Computed values

When LiSrGaP2 in I-4m2 (+2% uniaxial strain along [110], other dimensions held) is calculated with HSE06@PBE, the calculated minimum direct energy gap is 1.540 eV.
We ran DFT-PBEsol on CN4Nb2Ti3 in R3m, rhombohedral (+2% uniaxial strain along [0001], other dimensions held) and found that its near-Fermi-level density of states (DOS, window half-width ≈ 0.2 eV) is 0.359 states/eV per atom, its ΔE vs. the undeformed cell is 5.901 meV atom⁻¹ and its uniaxial stress (tension positive) is 9.807 GPa.
We ran DFT-PBEsol on C5Hf2Ta3 in R-3m, rhombohedral (+1% uniaxial strain along [1-100]) and found that its atomic volume is 11.5 Å^3/atom.
We ran SevenNet-l3i5 (machine-learned potential) on AlIn3O6 in R3 and found that its formation enthalpy is -1.88 eV per atom.
When BiFeO6Sc2 in R3, rhombohedral (+1.5% biaxial strain in the (11-20) plane) is calculated with DFT (LDA), the total magnetic moment per atom is 0.50 μB per atom.
When Cu is calculated with PET-OMat-S (machine-learned potential), the atomic volume is 11.8 Å^3/atom. Experimentally, it has a volume of 11.83 Å³/atom (diffraction).
When AlN2Y in R-3m, rhombohedral is calculated with DFT (LDA), the lowest zone-center optical phonon frequency (negative if imaginary) is 175.4 cm-1.
We ran DFT-PBEsol on Hf2O8TiV in Pm, monoclinic (+2.25% biaxial strain in the (010) plane) (remark: doubtful) and found that its ΔE vs. the undeformed cell is 11.92 meV atom⁻¹.
When a sheet of GaTe is calculated with DFT-PBEsol (remark: doubtful), the electron affinity (EA) is 3.85 eV.
When ordered SnS1.5Se0.5 in P3m1, trigonal (-2.4% biaxial strain in the (0001) plane) is calculated with PBE+D3(BJ), the a-axis lattice constant is 3.619 Å, the length of lattice vector c is 12.00 Å, the density ρ is 5.035 g/cm3, the average nearest-neighbour interatomic distance is 2.587 Å, the d_min(S–first shell) is 2.568 Å and the longest S–neighbour distance in the first coordination sphere is 2.574 Å.
We ran DFT-PBE on CGeSi10 in Cm, monoclinic (+1.12% shear strain between [010] and [001]) and found that its lowest zone-center optical phonon frequency (negative if imaginary) is 105.0 cm-1.
We ran r²SCAN+D3(BJ)-ATM on Al2O3 in Pna21 and found that its atomic volume is 8.9 Å^3/atom. As measured, it has a volume of 9.03 Å³/atom (diffraction).
When spinel CdCr2S4 in Fd-3m, cubic (on the lattice of MnCr2S4) is calculated with HSEsol, the total magnetic moment per atom is 0.86 μB per atom. As measured, unstrained CdCr2S4 (spinel, Fd-3m) has a saturation moment per atom of 0.86 μB.
We ran DFT-r2SCAN on BaS3Sn in P3m1, trigonal (remark: doubtful: it includes the strain energy of another functional's geometry) and found that its formation enthalpy is -0.93 eV per atom.
We ran HSE06@PBE on ordered MoS1.5Se0.25Te0.25 in Pm, monoclinic (+2.25% shear strain between [010] and [001]) and found that its calculated minimum direct energy gap is 1.648 eV.
We ran PET-OMat-S (machine-learned potential) on Al2TaVO8 in Cm and found that its G_VRH is 75.33 GPa, its aggregate Young's modulus Y (VRH) is 196.5 GPa, its Poisson's ratio (Voigt–Reuss–Hill average) is 0.304, its polycrystalline longitudinal elastic wave velocity vl is 7.363 km/s, its vt (polycrystal) is 3.908 km/s and its Debye temperature derived from elastic moduli is 574.2 K.
When Pb3Se2Te in C2/c, monoclinic is calculated with WC, the calculated band-gap energy is 0.44 eV.
When Fe3Ni5 in Pmm2, orthorhombic (-0.5% biaxial strain in the (001) plane) is calculated with DFT-PBE, the near-Fermi-level density of states (DOS, window half-width ≈ 0.2 eV) is 0.980 states/eV per atom, the spin polarization near EF is -64.31 %, the largest atomic spin magnetic moment is 2.657 μB, the ΔE vs. the undeformed cell is 0.707 meV atom⁻¹ and the average in-plane stress (tensile positive) is -1.734 GPa.
When CoRe2Si in F-43m, cubic is calculated with PET-OMat-S (machine-learned potential) (remark: without LO-TO splitting), the highest-frequency Γ mode without LO–TO splitting is 241 cm-1.
When AuZn3 in P-6m2 is calculated with DFT-PBEsol, the atomic volume is 15.0 Å^3/atom. Experimentally, AuZn3 (Pm-3n) has a volume of 15.43 Å³/atom (diffraction).
We ran DFT (LDA) on MnNi in Amm2, orthorhombic (remark: doubtful: the average over energy may be far from the value at the Fermi level itself, and can even change the other way) and found that its near-Fermi-level density of states (DOS, window half-width ≈ 0.4 eV) is 1.187 states/eV per atom.
When NaCl-type LaN is calculated with PW91, the atomic volume is 18.9 Å^3/atom. When LaN (Fm-3m) is measured, the volume is 18.50 Å³/atom (diffraction).
When ordered Mg0.75Zn0.25O in P4/mmm, tetragonal (-1.5% uniaxial strain along [001]) is calculated with revPBE+D3(BJ), the atomic volume is 9.4 Å^3/atom.
When K3Mn2O8V in P-3m1, trigonal is calculated with PBE+U, the total magnetic moment per atom is 0.43 μB per atom.